{"formula": "YSc2In2N5", "sg": "R-3m, rhombohedral", "xc": "DFT (r2SCAN)", "calculated minimum direct band gap [eV]": 1.594}
{"formula": "SnS2", "case": "2D sheet", "xc": "DFT (LDA)", "calculated minimum direct band gap [eV]": 1.759}
{"formula": "Zr4O7Te", "sg": "Pmm2", "xc": "DFT (r2SCAN)", "calculated minimum direct band gap [eV]": 0.441}
{"formula": "high quartz (SiO2)", "xc": "DFT (LDA)", "calculated minimum direct band gap [eV]": 6.028, "observed": "SiO2 (P42/mnm): optical gap = 8.75 eV (single crystal, 290 K, optical absorption threshold)"}
{"formula": "LiNbO3-type ZnGeO3", "sg": "R3c, rhombohedral", "xc": "DFT (PBE)", "calculated minimum direct band gap [eV]": 1.678}
{"formula": "TlI", "sg": "Fm-3m, cubic", "case": "(001) in-plane biaxial strain of +0.5%", "xc": "GW (G₀W₀@PBE)", "calculated minimum direct band gap [eV]": 3.363, "observed": "unstrained TlI (Cmcm): band gap = 2.87 eV (single crystal, 2 K, polarised reflectance)"}
{"formula": "Li2IrReO6", "sg": "R3, rhombohedral", "xc": "DFT (PBEsol)", "remark": "doubtful: the gap is so narrow that the bands may be crossed or inverted", "calculated minimum direct band gap [eV]": 0.458}
{"formula": "WMoO6", "sg": "P4/n, tetragonal", "xc": "HSE06@PBE", "calculated minimum direct band gap [eV]": 2.157}
{"formula": "NaCl-type LiI", "case": "P = 2 GPa", "xc": "hybrid DFT (HSE06)", "calculated minimum direct band gap [eV]": 5.543, "observed": "LiI (Fm-3m) at ambient pressure: band gap = 6.0 eV"}
{"formula": "zinc-blende ZnS", "case": "uniaxial [001] strain of -1.6%", "xc": "PBE0@PBE", "calculated minimum direct band gap [eV]": 3.872, "observed": "unstrained ZnS (cubic, F-43m): band gap = 3.68 eV (298 K)"}
{"formula": "CuAlSe2", "sg": "R-3m, rhombohedral", "xc": "HSEsol", "calculated minimum direct band gap [eV]": 2.672, "observed": "CuAlSe2 (I-42d): band gap = 2.67 eV (295 K)"}
{"formula": "LiOH", "sg": "P4/nmm, tetragonal", "case": "(001) in-plane biaxial strain of +1%", "xc": "GW (G₀W₀@PBE)", "calculated minimum direct band gap [eV]": 7.447}